Calculated properties

At the r2SCAN level, Sn₂PbSi₅ in P4̄2m, tetragonal shows a lattice constant a of 5.917 Å, a lattice constant c of 5.891 Å, a density of 4.711 g/cm³, a mean distance to the nearest neighbour of 2.487 Å, a shortest distance from Sn to its first shell of neighbours of 2.596 Å and a longest distance from Sn to its first shell of neighbours of 2.596 Å.

According to r2SCAN, Sn₇Ge₄Si in P3m1, trigonal ((0001) biaxial strain, ε = +0.8%) has a lattice constant a of 4.408 Å, a lattice constant c of 21.43 Å, a density of 5.293 g/cm³, a mean distance to the nearest neighbour of 2.665 Å, a shortest distance from Sn to its first shell of neighbours of 2.615 Å and a longest distance from Sn to its first shell of neighbours of 2.814 Å.

At the rVV10 level, VSCl in C2/m, monoclinic shows a lattice constant a of 12.08 Å, a lattice constant b of 3.272 Å, a lattice constant c of 5.822 Å, a density of 3.456 g/cm³, a mean distance to the nearest neighbour of 2.369 Å and a β of the conventional cell of 98.46 °.

According to r2SCAN, AgCdGaTe3 in P1 has a lattice constant a of 4.459 Å, a lattice constant b of 6.466 Å, a lattice constant c of 7.778 Å, a density of 5.770 g/cm³, a mean distance to the nearest neighbour of 2.682 Å and a mean distance from Ag to its 4 nearest neighbours of 2.782 Å.

According to r2SCAN, LiCd₂AlSe₄ in I4̄, tetragonal (2 GPa) has a lattice constant a of 5.819 Å, a lattice constant c of 11.67 Å, a density of 4.831 g/cm³, a mean distance to the nearest neighbour of 2.453 Å, a shortest distance from Se to its first shell of neighbours of 2.379 Å and a longest distance from Se to its first shell of neighbours of 2.639 Å.

At the PBEsol level, Al₃P₂As in Imm2, orthorhombic ((100) biaxial strain, ε = +1%) shows a lattice constant a of 3.891 Å, a lattice constant b of 11.86 Å, a lattice constant c of 5.590 Å, a density of 2.803 g/cm³, a mean distance to the nearest neighbour of 2.394 Å and a shortest distance from P to its first shell of neighbours of 2.383 Å.

At the r2SCAN level, In₃AlAs₃Sb in R3m, rhombohedral shows a lattice constant a of 4.318 Å, a lattice constant c of 42.58 Å, a density of 5.201 g/cm³ and a mean distance to the nearest neighbour of 2.628 Å.

At the r²SCAN+rVV10 level, SnTiS₂Se₂ in P3m1, trigonal (2 GPa) shows a lattice constant a of 3.597 Å, a lattice constant c of 23.28 Å, a density of 4.947 g/cm³, a mean distance to the nearest neighbour of 2.533 Å, a shortest distance from S to its first shell of neighbours of 2.432 Å and a longest distance from S to its first shell of neighbours of 2.554 Å.

According to r2SCAN, InGa₅As₃Sb₃ in P3m1, trigonal ((0001) biaxial strain, ε = +1.6%) has a lattice constant a of 4.300 Å, a lattice constant c of 20.55 Å, a density of 5.318 g/cm³, a mean distance to the nearest neighbour of 2.569 Å, a shortest distance from In to its first shell of neighbours of 2.642 Å and a longest distance from In to its first shell of neighbours of 2.648 Å.

According to r2SCAN, RbKAu₂SeS in Amm2, orthorhombic ((001) biaxial strain, ε = -0.5%) has a lattice constant a of 6.687 Å, a lattice constant b of 6.579 Å, a lattice constant c of 8.230 Å, a density of 5.775 g/cm³, a mean distance to the nearest neighbour of 2.680 Å and a shortest distance from S to its first shell of neighbours of 2.318 Å.

According to r2SCAN, zinc-blende cadmium(II) sulfide in F4̄3m, cubic (uniaxially strained by +0.75% along [111]) has a lattice constant a of 5.889 Å, a density of 4.699 g/cm³, a mean distance to the nearest neighbour of 2.549 Å, a shortest distance from Cd to its first shell of neighbours of 2.549 Å, a longest distance from Cd to its first shell of neighbours of 2.552 Å and a mean transverse strain of -0.237 %. Experiment gives unstrained CdS (F-43m) a = 5.818 Å. Experiment gives unstrained CdS (cubic, F-43m) a density of 4.82 g/cm³.

At the r2SCAN level, BiSb₃O₈ in C2, monoclinic ((001) biaxial strain, ε = +1%) shows a lattice constant a of 12.19 Å, a lattice constant b of 4.936 Å, a lattice constant c of 5.417 Å, a density of 7.402 g/cm³, a mean distance to the nearest neighbour of 2.009 Å and a shortest distance from O to its first shell of neighbours of 1.977 Å.

According to r²SCAN+rVV10, tungsten telluride in R3m, rhombohedral ((0001) biaxial strain, ε = -1.5%) has a lattice constant a of 3.495 Å, a lattice constant c of 21.72 Å, a density of 9.518 g/cm³, a mean distance to the nearest neighbour of 2.717 Å, a shortest distance from W to its first shell of neighbours of 2.717 Å and a longest distance from W to its first shell of neighbours of 2.718 Å. As measured, unstrained WTe2 (orthorhombic, Pmn21) has a density of 9.43 g/cm³ (298 K).

According to r2SCAN, metallic rhodium in P6₃/mmc, hexagonal ((0001) biaxial strain, ε = +1%) has a lattice constant a of 2.715 Å, a lattice constant c of 8.726 Å, a density of 12.27 g/cm³, a mean distance to the nearest neighbour of 2.686 Å, a shortest distance from Rh to its first shell of neighbours of 2.686 Å and a longest distance from Rh to its first shell of neighbours of 2.715 Å. In the lab, unstrained Rh (ccp, Fm-3m) shows a density of 12.41 g/cm³ (293 K).

According to HSE06, Cd4SSe2Te in P-4m2 (at 6 GPa) has a lattice constant a of 4.263 Å, a lattice constant c of 11.79 Å, a density of 5.947 g/cm³, a mean distance to the nearest neighbour of 2.566 Å, a shortest distance from Se to its first shell of neighbours of 2.580 Å and a longest distance from Se to its first shell of neighbours of 2.582 Å.

At the r2SCAN level, Zr₄CdGa in I422, tetragonal (uniaxially strained by +2% along [110]) shows a lattice constant a of 7.018 Å, a lattice constant c of 5.250 Å, a density of 7.026 g/cm³, a mean distance to the nearest neighbour of 2.852 Å, a shortest distance from Ga to its first shell of neighbours of 2.625 Å and a longest distance from Ga to its first shell of neighbours of 2.991 Å.

At the r2SCAN level, YPtP in P6̄m2, hexagonal shows a lattice constant a of 4.101 Å, a lattice constant c of 3.918 Å, a density of 9.164 g/cm³ and a mean distance to the nearest neighbour of 2.603 Å.

According to r2SCAN, HfNbSi₂C₄ in P3m1, trigonal ((0001) biaxial strain, ε = -1.5%) has a lattice constant a of 3.223 Å, a lattice constant c of 11.04 Å, a density of 6.280 g/cm³, a mean distance to the nearest neighbour of 1.966 Å, a shortest distance from C to its first shell of neighbours of 1.879 Å and a longest distance from C to its first shell of neighbours of 2.079 Å.

According to r2SCAN, Y₃Sb₂Te in P3̄m1, trigonal has a lattice constant a of 4.386 Å, a lattice constant c of 10.73 Å, a density of 5.924 g/cm³ and a mean distance to the nearest neighbour of 3.070 Å.

At the PBEsol level, FrPtF₆ in R3̄m, rhombohedral (remark: doubtful) shows a lattice constant a of 5.773 Å and a lattice constant c of 16.07 Å.

According to r2SCAN, Pb2H2O2ClBr in P3m1 has a lattice constant a of 4.196 Å, a lattice constant c of 10.25 Å, a density of 5.991 g/cm³ and a mean distance to the nearest neighbour of 1.818 Å.

According to r2SCAN, ZrTiNiSi₃ in Amm2, orthorhombic has a lattice constant a of 3.612 Å, a lattice constant b of 3.725 Å, a lattice constant c of 13.46 Å, a density of 5.174 g/cm³ and a mean distance to the nearest neighbour of 2.531 Å.

At the r2SCAN level, Pt₇Ni₂ in P3̄1m, trigonal ((112̄0) biaxial strain, ε = +0.8%) shows a lattice constant a of 4.785 Å, a lattice constant c of 6.714 Å, a density of 18.64 g/cm³, a mean distance to the nearest neighbour of 2.675 Å, a shortest distance from Ni to its first shell of neighbours of 2.671 Å and a longest distance from Ni to its first shell of neighbours of 2.778 Å.

At the PBEsol level, SnGe₈Pb₃ in Pmm2, orthorhombic shows a lattice constant a of 4.204 Å, a lattice constant b of 4.298 Å, a lattice constant c of 18.61 Å, a density of 6.524 g/cm³, a mean distance to the nearest neighbour of 2.579 Å and a shortest distance from Ge to its first shell of neighbours of 2.506 Å.